{"compound": "Fe6GaSn", "space_group": "P-6m2", "method": "N12", "volume [Å³/atom]": 12.4}
{"compound": "Al5N3As2", "space_group": "I4/mmm", "method": "SOGGA", "volume [Å³/atom]": 12.9}
{"compound": "CoPd2RuGe8", "space_group": "C2", "method": "DFT (r2SCAN)", "volume [Å³/atom]": 16.1}
{"compound": "Ag3Ru4", "space_group": "R-3m", "method": "DFT (r2SCAN)", "volume [Å³/atom]": 15.2}
{"compound": "AlSiSbN4", "space_group": "R3", "method": "hybrid DFT (HSE06)", "volume [Å³/atom]": 16.6}
{"compound": "RbMgCuTe2", "space_group": "I-4m2", "method": "DFT (r2SCAN)", "volume [Å³/atom]": 30.1}
{"compound": "NaSbTe2", "space_group": "C2/c", "method": "DFT (PBEsol)", "volume [Å³/atom]": 30.8}
{"compound": "La3SnN2", "space_group": "I4/mmm", "system": "under 3 GPa", "method": "DFT (PBEsol)", "volume [Å³/atom]": 23.0}
{"compound": "GaAl3B2N6", "space_group": "P3m1", "system": "at 5 GPa", "method": "PET-OMat-S (machine-learned potential)", "volume [Å³/atom]": 9.1}
{"compound": "Ru4CuAl3", "space_group": "P4/mmm", "method": "DFT (r2SCAN)", "volume [Å³/atom]": 13.1}
{"compound": "Ni2Ag2Cu3Al3", "space_group": "Cm", "method": "DFT (PBEsol)", "volume [Å³/atom]": 13.7}
{"compound": "BeZnSiGeAs4", "space_group": "C2", "system": "C2 order", "method": "SevenNet-0+D3(BJ) (machine-learned potential)", "volume [Å³/atom]": 20.3}
{"compound": "YGa3", "space_group": "Pm-3m", "method": "DFT (PBEsol)", "volume [Å³/atom]": 18.6}
{"compound": "CS2", "space_group": "Cmce", "method": "rVV10", "volume [Å³/atom]": 24.6}
{"compound": "HfPtMn", "space_group": "I4mm", "method": "PET-OMat-S (machine-learned potential)", "volume [Å³/atom]": 16.7}
{"compound": "Y7Ni2TeSe", "space_group": "Imm2", "method": "hybrid DFT (HSE06)", "volume [Å³/atom]": 25.6}
{"compound": "Cu6Sn2BiSb", "space_group": "P-6m2", "method": "DFT (LDA)", "volume [Å³/atom]": 17.2}
{"compound": "Ag2O", "space_group": "Pnma", "expt.": "Ag2O (Pn-3m): volume 17.50 Å³/atom (diffraction)", "method": "DFT (PBEsol)", "volume [Å³/atom]": 13.8}
{"compound": "Sc8Co4SnSb3", "space_group": "Cm", "method": "DFT (r2SCAN)", "volume [Å³/atom]": 19.2}
{"compound": "Ta3Sb4", "space_group": "I4/mmm", "method": "DFT (r2SCAN)", "volume [Å³/atom]": 20.8}
{"compound": "PtAg3Cu4", "space_group": "Pmm2", "method": "SevenNet-0 (machine-learned potential)", "volume [Å³/atom]": 14.7}
{"compound": "VMo3S7Se", "space_group": "P3m1", "method": "r2SCAN+D3(BJ)", "volume [Å³/atom]": 18.1}
{"compound": "In5As4Sb", "space_group": "R-3m", "method": "PET-OMAD-S (machine-learned potential)", "volume [Å³/atom]": 23.6}
{"compound": "Zr3NbCN3", "space_group": "P4/mmm", "method": "MACE-MPA-0 (machine-learned potential)", "volume [Å³/atom]": 12.0}